Computed values

We ran DFT-r2SCAN on Mn2Fe3Al4 in No. 12 and found that its average volume per atom is 12.9 A^3/atom. We ran HSE06+D3 on ordered GeTe0.5Se0.5 in No. 160 and found that its magnetization M is 0.00 μ_B/atom. We ran DFT-r2SCAN on Ga5As3Te3 in Cm and found that its formation energy per atom is -0.40 eV/atom. We ran a Pourbaix diagram (r2SCAN, with tabulated energies of ions and oxides) on Ti8N5 in No. 115 (pH: 3) and found that its Gibbs free energy relative to the stable Pourbaix phases at 0.3 V and pH 3 is 2.20 eV/atom, its fraction of atoms, not counting oxygen and hydrogen, that pass into solution or the gas phase at pH 3 and a potential of 0.3 V is 38 % and its volume ratio of oxygen-containing solid products to the parent phase at pH 3 and 0.3 V is 1.7. We ran DFT-r2SCAN on Ca2AsI in R-3m and found that its average volume per atom is 31.0 A^3/atom. When it is measured, the volume is 31.10 Å³/atom (diffraction). When SiS4O14 in P21/c is calculated with DFT-HSE06, the calculated band gap is 7.40 eV. When cubic Zn3N2 is calculated with r2SCANh, the calculated minimum vertical gap between the valence and conduction bands is 0.77 eV, the theoretical density is 6.53 g cm⁻³ and the decomposition energy ΔE_d (compound minus competing phases) is -39 meV per atom. Measurements on Zn3N2 (Ia-3) find a density of 6.22 g/cm³ (cubic D5_3 type). Measurements on Zn3N2 (cubic, Ia-3) find a band gap of 1.23 eV (film). When InAsSe in No. 55 (elements: metals) is calculated with r2SCAN+rVV10, the minimum site-exchange energy of two unlike atoms is 2.08 eV.